NH4LiSeO4 (Pna21): theory against experiment

Volume
- calculated, DFT (r2SCAN): 10.56 Å³/atom
- measured: 10.64 Å³/atom (diffraction)